[HSEsol] monoclinic HgTlBiSnBr4 (space group Cm): cell volume per atom = 35.7 Å^3/atom
[OFR2] orthorhombic MoCrB2 (space group Amm2): cell volume per atom = 9.3 Å^3/atom
[DFT-LDA] tetragonal ordered NaGa0.5Al0.5O2 (space group I-4): cell volume per atom = 12.1 Å^3/atom
[Stillinger-Weber (force field)] Cd2HgSeTeS (space group C2): cell volume per atom = 28.7 Å^3/atom
[hybrid DFT (HSE06)] cubic Mn2CoAl (space group F-43m), uniaxial [001] strain of -1%: cell volume per atom = 13.2 Å^3/atom
[WC] tetragonal CsInS2 (space group I-4m2): cell volume per atom = 28.7 Å^3/atom
[DFT-LDA] HfTiB4 (space group P6/mmm): cell volume per atom = 8.8 Å^3/atom
[vdW-DF-C09] tetragonal SnFBr (space group P4/nmm): cell volume per atom = 21.2 Å^3/atom
[SG4] V5Ru (space group Cmmm), -0.75% biaxial strain in the (100) plane: cell volume per atom = 12.9 Å^3/atom
[PET-MAD-S 1.6+D3(BJ) (machine-learned potential)] orthorhombic NaLi2Zr3Rh3Sn3 (space group Imm2): cell volume per atom = 17.0 Å^3/atom
[DFT (PBEsol)] α-Al4SiC4, +0.75% (0001) biaxial strain: cell volume per atom = 11.4 Å^3/atom [experimental value: unstrained Al4SiC4 (P63mc): volume 11.20 Å³/atom (298 K, diffraction)]
[Stillinger-Weber (force field)] rhombohedral ordered Zn0.25Hg0.75S0.5Te0.5 (space group R3m): cell volume per atom = 27.8 Å^3/atom